DFT results

compound, space group, theory, est. Ce(III) 5d-to-4f transition energy in emission [eV]
Na₃GdI₆, C2, "an estimate of Ce³⁺'s light (r2SCAN+U ΔSCF and a learned potential's force constants, scaled to measurement)", 3.12
triclinic CaSi₂O₅, -, "an estimate of Ce³⁺'s light (r2SCAN+U ΔSCF and a learned potential's force constants, scaled to measurement)", 3.60
LuYO2(O2), Cm, "an estimate of Ce³⁺'s light (PBEsol ΔSCF and a learned potential's force constants, scaled to measurement)", 2.54
LiLuCl₄, P2/c, "an estimate of Ce³⁺'s light (r2SCAN+U ΔSCF and a learned potential's force constants, scaled to measurement)", 3.51
SrHfO3, R-3, "an estimate of Ce³⁺'s light (PBEsol ΔSCF and a learned potential's force constants, scaled to measurement)", 3.36
Na₂GdCl₅, Pnma, "an estimate of Ce³⁺'s light (r2SCAN+U ΔSCF and a learned potential's force constants, scaled to measurement)", 3.58
LaZn₂PN₄, I4̄2m, "an estimate of Ce³⁺'s light (PBEsol ΔSCF and a learned potential's force constants, scaled to measurement)", 2.83
double perovskite Ba₂LuSbO₆, -, "an estimate of Ce³⁺'s light (PBEsol ΔSCF and a learned potential's force constants, scaled to measurement)", 3.04
Sr₃Al₂O₆, I4/mmm, "an estimate of Ce³⁺'s light (PBEsol ΔSCF and a learned potential's force constants, scaled to measurement)", 1.64
Y₂SiO₄(CO₃), P1̄, "an estimate of Ce³⁺'s light (r2SCAN+U ΔSCF and a learned potential's force constants, scaled to measurement)", 3.37
SrLu₂O₄, Pnma, "an estimate of Ce³⁺'s light (r2SCAN+U ΔSCF and a learned potential's force constants, scaled to measurement)", 2.32
NaY(PO4)F, C2/m, "an estimate of Ce³⁺'s light (r2SCAN+U ΔSCF and a learned potential's force constants, scaled to measurement)", 3.89
SrY2O4, Pnma, "an estimate of Ce³⁺'s light (r2SCAN+U ΔSCF and a learned potential's force constants, scaled to measurement)", 2.23
GSO (Gd₂SiO₅), -, "an estimate of Ce³⁺'s light (r2SCAN+U ΔSCF and a learned potential's force constants, scaled to measurement)", 2.87
Y3Si6N11, P4bm, "an estimate of Ce³⁺'s light (PBEsol ΔSCF and a learned potential's force constants, scaled to measurement)", 1.96
BaSiF₆, R3̄m, "an estimate of Ce³⁺'s light (PBEsol ΔSCF and a learned potential's force constants, scaled to measurement)", 5.29
Tl₂LaCl₅, Pnma, "an estimate of Ce³⁺'s light (r2SCAN+U ΔSCF and a learned potential's force constants, scaled to measurement)", 3.63
LiSrMgGaS4, I-4, "an estimate of Ce³⁺'s light (r2SCAN+U ΔSCF and a learned potential's force constants, scaled to measurement)", 3.04
BaLaGa₃O₇, Cmm2, "an estimate of Ce³⁺'s light (r2SCAN+U ΔSCF and a learned potential's force constants, scaled to measurement)", 3.32
Gd₂ZrO₅, P2₁/c, "an estimate of Ce³⁺'s light (r2SCAN+U ΔSCF and a learned potential's force constants, scaled to measurement)", 2.54
LuAlO₃, P6₃cm, "an estimate of Ce³⁺'s light (r2SCAN+U ΔSCF and a learned potential's force constants, scaled to measurement)", 2.71
KLuMgSe₃, Cmcm, "an estimate of Ce³⁺'s light (r2SCAN+U ΔSCF and a learned potential's force constants, scaled to measurement)", 2.54
Na3GdI3Br3, R3, "an estimate of Ce³⁺'s light (r2SCAN+U ΔSCF and a learned potential's force constants, scaled to measurement)", 3.17